DFT results

* trigonal La1 O3 Sc1 (space group P3m1, No. 156): PET-OMat-S (machine-learned potential) average volume per atom 14.2 A^3/atom [observed: La1 O3 Sc1 (Pnma): volume 13.31 Å³/atom (diffraction)]
* monoclinic B4 Fe3 Mn1 (space group Pm, No. 6), biaxial ε∥ = +2%, (001) plane: DFT (PBEsol) average volume per atom 8.0 A^3/atom
* diamond-cubic Ge (space group Fd-3m): rev-vdW-DF2 GH 41.21 GPa, polycrystalline Young's modulus (Hill) 99.50 GPa, elastic stiffness constant C11 98.08 GPa, elastic stiffness constant C12 35.94 GPa, elastic stiffness constant C44 49.78 GPa, Poisson's ratio from the Hill-averaged bulk and shear moduli 0.207 [observed: shear modulus 54.5 GPa (isotropic aggregate from single-crystal elastic data), Young's modulus 130 GPa, C11 129 GPa (diamond), C12 48.3 GPa (diamond, 300 K), C44 68.16 GPa, Poisson's ratio 0.28]
* MgSnN2 (space group R3m), +3% biaxial strain in the (11-20) plane, other dimensions held: PET-MAD-S 1.6 (machine-learned potential) wavenumber of the lowest-lying optical phonon at the Brillouin zone centre (negative if imaginary) 138.6 cm-1
* tetragonal Ni1 Pt1 Ru1 Ti1 (space group P4mm, No. 99): PET-OMat-S (machine-learned potential) (remark: without LO-TO splitting) maximum zone-center phonon frequency (no LO-TO splitting) 244 cm-1
* Ni1 O1, freestanding sheet: DFT-LDA D(E) averaged from about 0.2 eV below to about 0.2 eV above EF 0.979 states/eV per atom, DOS spin polarization near EF -31.46 %, maximum atom-resolved spin moment 0.715 μ_B
* monoclinic Ta5 W1 (space group P2/m, No. 10): MACE-MPA-0 (machine-learned potential) formation energy from the elements -0.02 eV/atom
* trigonal Mg1 O3 Zn2 (space group P3m1, No. 156), under biaxial strain of +3% in the (10-10) plane, other dimensions fixed: PET-OMat-S+D3(BJ) (machine-learned potential) energy relative to the unstrained structure 18.13 meV/atom, average in-plane normal stress (+ tensile, − compressive) 7.641 GPa
* tetragonal K1 Mg1 N2 Sc1 (space group P-4m2, No. 115), [001] axis strained uniaxially by +0.8%: DFT (PBEsol) average lateral strain -0.039 %
* rhombohedral Ge1 O6 Sn2 Zn1 (space group R3, No. 146): DFT (PBEsol) orientationally averaged effective hole mass (harmonic average) 1.691 mₑ
* trigonal Br1 Cl1 Li2 (space group P3m1, No. 156): SevenNet-l3i5 (machine-learned potential) formation energy from the elements -1.74 eV/atom
* monoclinic Co1 Hf1 Ni2 Si4 (space group Pm, No. 6): SevenNet-l3i5 (machine-learned potential) GH 51.01 GPa, polycrystalline Young's modulus (Hill) 139.0 GPa
* hexagonal Al2 Ga1 In1 N4 (space group P-6m2, No. 187), pressurized to 8 GPa: PBE+D3(BJ)-ATM orientationally averaged effective hole mass (harmonic average) 0.589 mₑ
* rhombohedral Mg1 O6 Pb1 Zr2 (space group R3m, No. 160): DFT (PBEsol) average volume per atom 14.4 A^3/atom
* Pb2GeSe3 (space group P-3m1), +1% biaxial strain in the (10-10) plane, other dimensions held: DFT (PBE) energy relative to the unstrained structure 2.044 meV/atom, average in-plane normal stress (+ tensile, − compressive) 1.153 GPa
* monoclinic In3 N7 Sc4 (space group C2/m, No. 12), [010] axis strained uniaxially by +2%: DFT (PBE) average volume per atom 12.3 A^3/atom
* trigonal Bi2 Sb1 Te3 (space group P-3m1, No. 164): DFT (PBEsol) lattice parameter a 4.750 angstrom, c-axis length 9.578 angstrom, crystal density 8.184 g/cc, average distance from each atom to its closest neighbor 3.164 angstrom
* monoclinic Au1 Cs2 Cu1 O2 (space group C2/m, No. 12): AM05 average volume per atom 28.6 A^3/atom
* rhombohedral N3 P2 Sc5 (space group R-3m, No. 166): PET-OMat-S (machine-learned potential) wavenumber of the lowest-lying optical phonon at the Brillouin zone centre (negative if imaginary) 107.9 cm-1
* triclinic Al1 Ga2 In1 N6 Y2 (space group P1, No. 1): SCAN orientationally averaged effective hole mass (harmonic average) 1.496 mₑ
* orthorhombic Ba2 O6 Sn1 Ti1 (space group Pmm2, No. 25): DFT-LDA formation energy from the elements -3.03 eV/atom
* orthorhombic Ag1 W4 (space group Fmmm, No. 69): EAM (force field) average volume per atom 16.4 A^3/atom
* tetragonal B1 O4 V1 (space group I-4, No. 82), [110] axis strained uniaxially by +1.6%: DFT (PBEsol) c-axis length 7.253 angstrom, crystal density 2.264 g/cc, average distance from each atom to its closest neighbor 1.500 angstrom, shortest O nearest-neighbour distance 1.460 angstrom, largest O–ligand distance in the first coordination shell 1.460 angstrom, average lateral strain 0.260 %
* orthorhombic Co9 Nb1 Ta1 Ti1 (space group Amm2, No. 38), [100] axis strained uniaxially by -1%: DFT (PBE) (remark: doubtful: the cells may be in different spin or electronic states, so their differences needn't come from the stated change) D(E) averaged from about 0.4 eV below to about 0.4 eV above EF 1.192 states/eV per atom, maximum atom-resolved spin moment 0.000 μ_B, energy relative to the unstrained structure -5.485 meV/atom, uniaxial stress (tension positive) -1.832 GPa
* Pb2ZrTiO6 (space group R3m), -3% uniaxial strain along [0001]: PBE0 theoretical smallest direct gap 4.808 eV
* Nb3W2Mo (space group P3m1), -0.8% uniaxial strain along [11-20]: DFT (PBE) D(E) averaged from about 0.2 eV below to about 0.2 eV above EF 0.644 states/eV per atom, energy relative to the unstrained structure 0.768 meV/atom, uniaxial stress (tension positive) -1.667 GPa
* Ga4TeSe2S (space group P3m1): DFT-LDA theoretical bandgap energy 0.31 eV
* monoclinic Mg6 O5 S1 (space group P2/m, No. 10), [010] axis strained uniaxially by -2.25%: PBE+D3(BJ) theoretical smallest direct gap 1.843 eV
* trigonal C1 N2 Nb1 Ti2 (space group P-3m1, No. 164), biaxial ε∥ = -3%, (0001) plane: DFT (PBE) (remark: doubtful: the k-mesh, or the interpolation on it, may be too coarse) D(E) averaged from about 0.2 eV below to about 0.2 eV above EF 0.373 states/eV per atom
* RbInVO4 (space group Imm2): PBE+U magnetic moment per atom 0.00 μ_B/atom
* rhombohedral Al2 As1 P1 (space group R3m, No. 160): PET-OMAD-S (machine-learned potential) energy relative to the Cm ordering 3.927 meV/atom
* NiFe (space group R-3m), +1.5% biaxial strain in the (0001) plane: DFT (PBE) D(E) averaged from about 0.2 eV below to about 0.2 eV above EF 0.902 states/eV per atom, average Fermi velocity 3.431 10⁵ m/s, DOS spin polarization near EF -57.87 %, maximum atom-resolved spin moment 2.510 μ_B [observed: unstrained Fe0.5Ni0.5 (alloy, Fm-3m): ordered moment 2.54 μB (single crystal, for Fe, 300 K, disordered, neutron scattering)]